DFT results

We ran PBEsol+U on GaVF₃ in Pm3̄m (-1% biaxial strain in the (001) plane) and found that its largest spin moment on one atom is 2.716 μB.
We ran SevenNet-l3i5+D3(BJ) (machine-learned potential) on CH3SiNO in Pnma and found that its volume is 14.5 Å³/atom.
When PtAg in Pm-3m is calculated with r2SCAN, the volume is 16.3 Å³/atom.
When CuLuO₂ in P6₃/mmc is calculated with MACE-MPA-0 (machine-learned potential), the elastic constant C44 is 19.47 GPa and the Poisson's ratio (Hill average) is 0.351.
We ran PBEsol on CoAl2 in Fm-3m and found that its energy of formation is -0.27 eV/atom.
When Ga₂CuAuLa in P4/nmm (+0.5% biaxial strain in the (001) plane) is calculated with r2SCAN, the volume is 19.5 Å³/atom.
We ran HSE03 on Al₅IrTi₂ in C2/m and found that its theoretical band gap is 0.00 eV.
We ran PBEsol on Sn₂AuCo₃ in P3̄m1 (no spin) and found that its density of states within about 0.4 eV of the Fermi level is 0.976 states/eV per atom and its energy relative to the ferromagnetic start is 7.39 meV per Co atom.
When Ga₂Cr₂Y in I4/mmm is calculated with PET-OMat-S (machine-learned potential), the volume is 16.8 Å³/atom.
Experimentally, C6H4N2Se (P21/c) has a volume of 12.63 Å³/atom (291 K, diffraction). When C₆H₄N₂Se in P2₁/c is calculated with rVV10, the volume is 11.8 Å³/atom.
When HoIn2O4Cl in P4/mmm is calculated with PBEsol, the volume is 15.4 Å³/atom.
When Mg₃GeO in Pm3̄m is calculated with HSE06 (remark: doubtful: it includes the strain energy of another functional's geometry), the energy of formation is -1.12 eV/atom.
We ran GW (G0W0 from r²SCAN) on Mg4Nb2Se9 in P63/m and found that its theoretical smallest direct gap is 2.004 eV.
When Ge₅SSe₂Te₂ in R3̄m is calculated with PBEsol, the theoretical band gap is 0.00 eV.
When Ga₇N₂As₃Sb₂ in R3m (at 2 GPa) is calculated with r2SCAN, the change in volume is -2.574 %.
When Cd₅MgSe₂Te₄ in P3m1 is calculated with rev-vdW-DF2, the theoretical smallest direct gap is 0.413 eV.
When scheelite-type WSrO₄ (+3% uniaxial strain along [110], other dimensions held) is calculated with HSE06, the mean distance to the nearest neighbour is 1.922 Å, the shortest distance from O to its first shell of neighbours is 1.787 Å and the longest distance from O to its first shell of neighbours is 1.788 Å.
We ran PBEsol on CuNi₂Co₃ in P3m1 and found that its density of states within about 0.2 eV of the Fermi level is 0.970 states/eV per atom, its spin polarisation near the Fermi level is -66.17 % and its largest spin moment on one atom is 1.668 μB.
We ran r2SCAN on NiPtCo₂Ru₄ in Amm2 and found that its density of states within about 0.2 eV of the Fermi level is 0.980 states/eV per atom, its spin polarisation near the Fermi level is 13.04 %, its shear modulus (Hill average) is 121.4 GPa, its Young's modulus (Hill average) is 315.5 GPa, its largest spin moment on one atom is 1.868 μB and its Poisson's ratio (Hill average) is 0.299.
When Zr₂HfN₂ in Immm is calculated with PET-OMAD-S (machine-learned potential), the volume is 14.0 Å³/atom.
We ran LDA on Pt₂Co₉Fe in P3m1 and found that its density of states within about 0.4 eV of the Fermi level is 1.160 states/eV per atom, its spin polarisation near the Fermi level is -32.46 % and its largest spin moment on one atom is 2.472 μB.
When ZnCuIrMg in Pmmm is calculated with SevenNet-l3i5 (machine-learned potential) (remark: doubtful: it relaxed to a cell whose proportions differ from the given one's by over 8%), the energy of formation is -0.24 eV/atom.
When RaAs₂O₆ in P3̄1m is calculated with PBEsol (remark: without LO-TO splitting), the top optical phonon is 715 cm-1.
When Ru₃Zr₃Si₂Ge in P6̄2m (P-62m order with 42% unlike pairs) is calculated with HSE06, the theoretical band gap is 0.00 eV.